First-principles data

Q: What does PBEsol, at 300 K with vibrations give for ZrRuSb (F-43m)?
A: The PBEsol volume at 300 K including vibrational effects is 20.69 Å3/atom.

Q: What does PBEsol, at 300 K with vibrations give for D03 TbMg3?
A: The PBEsol volume at 300 K including vibrational effects is 24.30 Å3/atom.
In the lab, it shows a volume of 24.27 Å³/atom (diffraction).

Task: estimate the PBEsol, at 300 K with vibrations result for filled skutterudite LaRu4As12 (Im-3).
Answer: PBEsol volume at 300 K including vibrational effects 18.17 Å3/atom

Task: estimate the PBEsol, at 300 K with vibrations result for YNiN (P42/mmc).
Answer: PBEsol volume at 300 K including vibrational effects 14.13 Å3/atom